First-principles data

Mo6ZnSi in Pm-3; HSE03; electronic density of states near the Fermi level (within about 0.2 eV): 0.367 states/eV per atom
NiPtBr6 in R-3; DFT-PBEsol (remark: not the ground state); minimum optical phonon frequency ω_min at the Γ point (imaginary modes negative): 48.44 cm⁻¹
sodium aluminum hydride in Cmcm; DFT-PBEsol (remark: doubtful: two programs disagree under PBEsol); minimum optical phonon frequency ω_min at the Γ point (imaginary modes negative): 34.18 cm⁻¹
GeSc2STe3 in R3m; OFR2; theoretical energy gap: 0.00 eV
Ir3Zn in P4/mmm; vdW-DF-cx; theoretical energy gap: 0.00 eV
CaAgSeCl in R-3m, -1.5% biaxial strain in the (0001) plane; DFT (LDA); theoretical energy gap: 1.38 eV
CaLaIrIn in Amm2; r2SCAN+SOC; electronic density of states near the Fermi level (within about 0.2 eV): 0.583 states/eV per atom; ⟨vF⟩: 3.641 10⁵ m/s
Y6AsPS4 in C2/m; optPBE-vdW; average volume per atom: 22.2 A^3/atom
LaZnGa3 in I-4m2; BEEF-vdW; theoretical energy gap: 0.00 eV
TaVSe5 in P-1; DFT (LDA); electronic density of states near the Fermi level (within about 0.4 eV): 0.581 states/eV per atom
ZrCuAl5 in P4/mmm; DFT-PBEsol; bulk modulus: 104 GPa
Si2S3O in C2, +3% biaxial strain in the (010) plane; DFT-HSE06; theoretical smallest direct gap: 4.464 eV; E(ε) − E(0): 9.873 meV per atom; average in-plane stress (tensile positive): 2.425 GPa
Zr2MoPd in Fm-3m; DFT-PBEsol; bulk modulus: 165 GPa
L12 TiPd3; DFT-r2SCAN; lattice constant a: 3.893 Å; mass density: 10.33 g cm⁻³; mean nearest-neighbour distance: 2.753 Å; shortest Ti–neighbor distance in the first coordination shell: 2.753 Å; first-shell Ti bond distance (max.): 2.753 Å [observed: a = 3.82 Å (diffraction)]
TiRhPtAl in I-4m2; PET-OMat-S (machine-learned potential) (remark: without LO-TO splitting); highest optical phonon frequency at Γ: 316 cm⁻¹
ScSbS in P4/nmm; DFT-HSE06; minimum optical phonon frequency ω_min at the Γ point (imaginary modes negative): 51.68 cm⁻¹
GdSeF in P4/nmm; DFT-PBEsol; minimum optical phonon frequency ω_min at the Γ point (imaginary modes negative): 78.47 cm⁻¹
3R-WS2 in R3m, +1.2% uniaxial strain along [11-20]; r2SCAN+D3(BJ); E(ε) − E(0): 1.831 meV per atom; axial stress under uniaxial loading (tensile positive): 2.761 GPa
C6Br4O6Ru2 in C2/m, at 2 GPa; DSH; theoretical energy gap: 4.97 eV
TiTaAl2 in P2/m; PET-MAD-S 1.6 (machine-learned potential) (remark: doubtful: the cell is unstable against strain in DFT); bulk modulus: 145 GPa
trigonal selenium in P3121, -2% biaxial strain in the (10-10) plane; rev-vdW-DF2 (remark: without LO-TO splitting); highest optical phonon frequency at Γ: 203 cm⁻¹ [observed: unstrained Se (P3221): highest zone-centre phonon = 237 cm⁻¹ (Raman-active A1 mode)]
SnGe3Si6 in Imm2, +1.5% biaxial strain in the (100) plane; PET-MAD-S 1.6 (machine-learned potential); average volume per atom: 22.7 A^3/atom
RbGaH4 in F-43m; DFT-r2SCAN; formation energy: -0.24 eV atom⁻¹
Rh3Mg2In in P4/mmm; DFT-PBEsol; electronic density of states near the Fermi level (within about 0.2 eV): 0.445 states/eV per atom; shear modulus (VRH average): 72.48 GPa; E_VRH: 185.7 GPa; second-order elastic constant C11: 209.9 GPa; second-order elastic constant C12: 108.2 GPa; second-order elastic constant C13: 104.5 GPa